crystal	symmetry	system	functional	result	experiment
CdZnSiO4	P2/m	-	PBEsol	bulk modulus 195 GPa	-
TaPd	P4/nmm	-	LDA (VWN)	density of states within about 0.4 eV of the Fermi level 0.628 states/eV per atom	-
Ba4CaF10	I4/m	-	PET-MAD-S 1.6 (machine-learned potential)	volume 18 Å³/atom	-
kesterite Cu2ZnGeS4	-	indium on the zinc site, 1 in 4	r²SCAN	computed widest gap near the Fermi level 0.654 eV; computed gap between filled and empty levels 0.000 eV	undoped Cu2ZnGeS4 (I-4): band gap = 2.11 eV (10 K, optical transmission)
LiCaSb	Pnma	(001) surface, 8.2 Å film	WC	computed smallest direct gap 1.356 eV	-
CaIr2SiGe	I4mm	(100) surface, 8.2 Å film	LDA	work function 4.5 eV	-
cubic MoC	Fm-3m	-	HSE06	computed band gap 0.0 eV	band gap = 0 eV (NaCl type, a metal, no gap)
Ga3AlAs4	P3m1	(11-20) surface, 4.0 Å film	SevenNet-0 (machine-learned potential)	surface energy 0.4 J/m2	-
Pd3AuBi2Sb6	R-3	neutral bismuth monovacancy, 48-atom cell, from the pure elements	r²SCAN	formation energy 1.2 eV	-
NbRh	P4/mmm	lithium on the niobium site, 1 in 16	EV93	density of states within about 0.4 eV of the Fermi level 0.871 states/eV per atom	-
Sc3In2Al3N8	P2/m	neutral In vacancy (site 2 of 2), 32-atom cell, from the pure elements	PET-OMat-S+D3(BJ) (machine-learned potential)	formation energy 4.5 eV	-
KCr4O8	I4/m	neutral O vacancy (site 1 of 2), 26-atom cell	r²SCAN	density of states within about 0.4 eV of the Fermi level 0.297 states/eV per atom; spin polarisation near the Fermi level 100 %; net spin moment of the cell 20 μB; largest spin moment on one atom 2.257 μB	-